First-principles data

r2SCAN predicts that beta-yttrium trifluoride has a least Grüneisen parameter of a zone-centre line above 50 cm⁻¹ of -0.51, a highest zone-centre line's Grüneisen parameter of 1.27, a highest zone-centre line's slope with pressure of 5.59 cm⁻¹ per GPa, a highest vibration at Γ, without the longitudinal shift of 511 cm⁻¹, a slope with pressure of the highest Raman-active line of 5.59 cm⁻¹ per GPa and a bulk modulus under hydrostatic pressure of 116 GPa. As measured, it has a highest zone-centre phonon of 514 cm⁻¹ (295 K, polarized Raman).
r²SCAN+rVV10 predicts that Co2AlGe2 (space group P3m1) has a least Grüneisen parameter of a zone-centre line above 50 cm⁻¹ of 1.26, a highest zone-centre line's Grüneisen parameter of 1.85, a highest Raman-active line's slope with pressure of 3.98 cm⁻¹ per GPa, a highest zone-centre line's slope with pressure of 3.98 cm⁻¹ per GPa, a highest vibration at Γ, without the longitudinal shift of 377 cm⁻¹ and a bulk modulus under hydrostatic pressure of 175 GPa.
r2SCAN gives ThNi2Si2 (space group P4/nmm) a least Grüneisen parameter of a zone-centre line above 50 cm⁻¹ of 1.46, a highest zone-centre line's Grüneisen parameter of 1.46, a highest zone-centre line's slope with pressure of 3.15 cm⁻¹ per GPa, a highest vibration at Γ, without the longitudinal shift of 349 cm⁻¹, a highest Raman-active line's slope with pressure of 4.03 cm⁻¹ per GPa and a bulk modulus under hydrostatic pressure of 161 GPa.